tetragonal Mg₃Pt₄Ga (I4/mmm) by r2SCAN meta-GGA → ρ 12.61 g/cc, ΔE vs. competing phases -5 meV atom⁻¹, cohesion energy 4.71 eV/atom, total DOS at the Fermi energy 0.19 per eV per atom
tetragonal KNaSmTaO₅ (P4/nmm) by r2SCAN meta-GGA (remark: 4f levels left out) → calculated E_gap 4.0 eV
triclinic Ag₁₈Bi₅WSe₁₈ (P1) by r2SCAN meta-GGA → volume 24 A^3/atom
NaCeMo2O8 (I-4) by r2SCAN meta-GGA → bulk modulus B_0 72 GPa
cubic U₂Ni₂₁B₆ (Fm3̄m) by r2SCAN meta-GGA → volume 10 A^3/atom; vs experiment: volume = 10.40 Å³/atom (diffraction)
angelellite (Fe₄O₃(AsO₄)₂) by r2SCAN+U → ρ 4.77 g/cc, ΔE vs. competing phases -2 meV atom⁻¹; vs experiment: density = 4.867 g/cm³ (angelellite)
Cd2Zn2TeSe3 (C2) by HSE06+D3 → calculated direct band gap 1.85 eV, calculated E_g^SOC 1.68 eV, ρ 5.73 g/cc, ΔE vs. competing phases 23 meV atom⁻¹
triclinic Ag₂VO₂(AsO₄) (P1̄), (011) slab by r2SCAN meta-GGA → ionization potential 6.8 eV
SrLaTa2O3N3 (P1) by r2SCAN meta-GGA → shear modulus 94 GPa, E-modulus 237 GPa
Ni3Sn-type La₃Al by r2SCAN meta-GGA (remark: metallic, and in good metals electrons carry most of the heat) → mean sound velocity (Debye average) 2.05 km/s, maximum speed of sound in any direction 3.52 km/s, min. single-crystal sound speed (all directions) 1.65 km/s, longitudinal acoustic impedance of the polycrystalline aggregate 19.8 MRayl, Cahill's glass limit of the phonon thermal conductivity at 300 K 0.38 W/m-K
orthorhombic Sr₂TiO₄ (Pbam) by HSE06 hybrid DFT → volume 14 A^3/atom; vs experiment: Sr2TiO4 (I4/mmm): volume = 13.58 Å³/atom (diffraction)
tetragonal Zr₃Te (I4̄) by r2SCAN meta-GGA → crystal elongation from the Wulff construction 1, flatness of the Wulff construction 1.127, percentage area of the main crystallographic form in the equilibrium habit 28 %, Wulff-shape surface energy Σγ_hkl A_hkl/ΣA_hkl 1.35 J m-2, E_form (5 nm NP) -0.337 eV/atom, equilibrium crystal shape (ECS) sphericity Ψ 0.97
orthorhombic Cs₂CoSiO₄ (Cmc2₁) by HSE06 hybrid DFT → enthalpy of formation -2.2 eV/atom
monoclinic C₂H₂N₆ (P2₁/c) by r2SCAN+rVV10 → volume 11 A^3/atom
cubic Sc₄Ir₇Ge₆ (Im3̄m) by r2SCAN meta-GGA → bulk modulus B_0 193 GPa
rhombohedral Na₂Pb₃Br₈ (R3̄m) by r2SCAN+rVV10 → ρ 4.78 g/cc, ΔE vs. competing phases 57 meV atom⁻¹, cohesion energy 3.03 eV/atom